compound  space group  case  method  remark  result  experiment
Al₃As₂GaSb₂  Cmm2  +3.6% isotropic strain within the (001) plane  GGA-PBEsol  -  longest center-to-vertex distance in the Sb coordination polyhedron 2.661 Å; strain perpendicular to the (001) plane -3.678 %  -
CHf  Fm3̄m  lattice fixed to that of NbC  DFT-LDA  doubtful  C11 886.1 GPa; VRH Poisson's ratio 0.244; polycrystalline longitudinal elastic wave velocity v_l 7.100 km/s  unstrained CHf (Fm-3m): C11 500 GPa, Poisson's ratio 0.18 (298 K)